{"formula": "NbW3S6Te2", "sg": "No. 8", "case": "neutral missing S atom (V_S) (site 2 of 6), 24-site supercell", "xc": "rVV10", "density of states within about 0.4 eV of the Fermi level [states/eV per atom]": 0.375}
{"formula": "HfSe2", "sg": "No. 166", "xc": "r²SCAN+D3(BJ)", "lattice constant a [Å]": 3.747, "density [g/cm³]": 7.245, "mean distance to the nearest neighbour [Å]": 2.663, "mean distance from Hf to its 6 nearest neighbours [Å]": 2.663, "observed": "HfSe2 (P-3m1): density = 7.46 g/cm³"}
{"formula": "MoBr3", "sg": "No. 59", "case": "neutral Cu interstitial (Cu_i), 32-site supercell", "xc": "r²SCAN+rVV10", "remark": "doubtful", "net spin moment of the cell [μB]": 0.021, "largest spin moment on one atom [μB]": 2.125}
{"formula": "geikielite (MgTiO3)", "sg": "R-3", "case": "Cd substituting for Ti, 12.5% Cd", "xc": "DFT (r2SCAN)", "calculated widest gap near the Fermi level [eV]": 3.013, "calculated gap between filled and empty levels [eV]": 0.830, "observed": "undoped MgTiO3 (geikielite, R-3): band gap = 3.7 eV"}
{"formula": "VPt3S8", "sg": "No. 164", "case": "Nb dopant on a Pt site (Nb_Pt) (site 1 of 2), 1/9 substitution", "xc": "hybrid DFT (HSE06)", "remark": "doubtful: the run may have ended in a false, metastable or unconverged electronic or spin state", "net spin moment of the cell [μB]": 2.26}
{"formula": "WMoSi2", "sg": "P4mm", "xc": "DFT (LDA)", "density of states within about 0.4 eV of the Fermi level [states/eV per atom]": 0.334}
{"formula": "Ba2BiNbO6", "sg": "C2/c", "case": "Ge substituting for Bi, 1 in 4", "xc": "DD-RSH-CAM", "calculated widest gap near the Fermi level [eV]": 2.534, "calculated gap between filled and empty levels [eV]": 1.524, "net spin moment of the cell [μB]": 1, "largest spin moment on one atom [μB]": 0.158, "observed": "Ba2BiNbO6 (double perovskite, R-3): band gap = 2.8 eV (film, 300 K, UV-vis-NIR absorption)"}
{"formula": "AgNbO3", "sg": "No. 14", "xc": "DFT (r2SCAN)", "remark": "doubtful", "hole mass (harmonic mean over directions) [m_e]": 2.133}
{"formula": "HfTiTe4", "sg": "No. 74", "xc": "r²SCAN-L", "remark": "doubtful: it includes the strain energy of another functional's geometry", "formation energy [eV per atom]": -0.84}
{"formula": "Zr2AuC", "sg": "P63/mmc", "case": "neutral C vacancy, 32-atom cell, from the pure elements", "xc": "DFT (PBEsol)", "formation energy [eV]": 2.36}
{"formula": "V2GaC", "sg": "P63/mmc", "case": "Hf substituting for Ga, 1 in 8", "xc": "SG4", "density of states within about 0.4 eV of the Fermi level [states/eV per atom]": 0.602}
{"formula": "(100) In4GaAsSb4 surface", "sg": "No. 44", "case": "9.0 Å slab", "xc": "hybrid DFT (HSE06)", "ionization potential [eV]": 4.91}
{"formula": "TaTi2O6", "sg": "No. 136", "xc": "HISS", "largest spin moment on one atom [μB]": 0.389}
{"formula": "MgHg4SeTe4", "sg": "Imm2", "case": "(100) surface, 6.8 Å film", "xc": "DFT (r2SCAN)", "surface energy [J/m²]": 0.21}
{"formula": "(110) Ca3Pt4Ga2 surface", "sg": "No. 12", "case": "7.8 Å slab", "xc": "hybrid DFT (HSE06)", "calculated band gap [eV]": 0.00}
{"formula": "hexagonal perovskite RbCoCl3", "sg": "P63/mmc", "xc": "hybrid DFT (HSE06)", "lattice constant a [Å]": 7.127, "lattice constant c [Å]": 6.040, "density [g/cm³]": 3.135, "mean distance to the nearest neighbour [Å]": 2.678, "shortest distance between two atoms [Å]": 2.456, "observed": "a = 7, c = 5.999 Å (297 K, neutron powder diffraction)"}
{"formula": "CaBe2N2", "sg": "I4/mcm", "case": "(100) surface, 11.1 Å film", "xc": "TASK", "ionization potential [eV]": 5.17}
{"formula": "V5S4", "sg": "I4/m", "case": "Br substituting for S, 1 in 12", "xc": "DFT (r2SCAN)", "density of states within about 0.4 eV of the Fermi level [states/eV per atom]": 0.631}
{"formula": "(110) CuAl5 surface", "sg": "No. 47", "case": "9.0 Å slab", "xc": "DFT (r2SCAN)", "work function [eV]": 3.90}
{"formula": "(110) Cu3GeO4 surface", "sg": "No. 31", "case": "8.3 Å slab", "xc": "DFT (LDA)", "calculated band gap [eV]": 0.00}
{"formula": "Sc3Rh2PdGa3", "sg": "No. 189", "xc": "DFT (PBEsol)", "formation energy [eV per atom]": -0.88}
{"formula": "(10-10) ScRh4Ga3 surface", "sg": "No. 166", "case": "6.2 Å slab", "xc": "PET-OMat-S (machine-learned potential)", "surface energy [J/m²]": 1.61}
{"formula": "TaWS4", "sg": "Pmmn", "xc": "DFT (LDA)", "density of states within about 0.4 eV of the Fermi level [states/eV per atom]": 0.458}
{"formula": "(001) monoclinic GeO2 surface", "sg": "No. 14", "case": "7.0 Å slab", "xc": "DFT (PBEsol)", "calculated smallest direct gap [eV]": 2.178, "observed": "bulk GeO2 (rutile, P42/mnm): band gap = 4.68 eV (10 K, optical absorption)"}
{"formula": "YZn2Ge2", "sg": "Cmcm", "case": "(001) surface, 6.0 Å film", "xc": "PET-MAD-S 1.6 (machine-learned potential)", "surface energy [J/m²]": 1.19}
{"formula": "Ta2NbMo3", "sg": "No. 123", "case": "neutral antisite Mo on the Nb sublattice (Mo_Nb), vs. pure elements, 24 atoms/cell", "xc": "DFT (r2SCAN)", "formation energy [eV]": 0.03}
{"formula": "BaPtN", "sg": "No. 131", "case": "Au dopant on a Pt site (Au_Pt), 1/8 substitution", "xc": "GAM", "substitution energy [eV]": 1.35}
{"formula": "Al2B4As3PSb2", "sg": "No. 8", "xc": "DFT (r2SCAN)", "bulk modulus [GPa]": 100}
{"formula": "Ti2V4W3", "sg": "P-3m1", "case": "(10-11) surface, 10.2 Å film", "xc": "hybrid DFT (HSE06)", "remark": "doubtful: it includes the strain energy of another functional's geometry", "surface energy [J/m²]": 1.93}
{"formula": "Mo3VS6Se2", "sg": "P-6m2", "case": "Ta substituting for Mo (site 2 of 2), 1 in 9", "xc": "PBEsol+DMFT", "largest lasting moment of a d shell in the paramagnet [μB]": 0.517, "largest instantaneous moment of a d shell [μB]": 1.838}
{"formula": "GaS", "sg": "No. 166", "case": "Mo dopant on a S site (Mo_S), 1/14 substitution", "xc": "PBEsol+DMFT", "largest lasting moment of a d shell in the paramagnet [μB]": 2.317, "largest instantaneous moment of a d shell [μB]": 2.735}
{"formula": "PtS", "sg": "P42/mmc", "case": "Ag substituting for Pt, 1 in 16", "xc": "DFT (r2SCAN)", "remark": "doubtful: the moment doesn't fit the electron count, so bands are partly filled on this k-mesh", "net spin moment of the cell [μB]": 0.777, "largest spin moment on one atom [μB]": 0.165}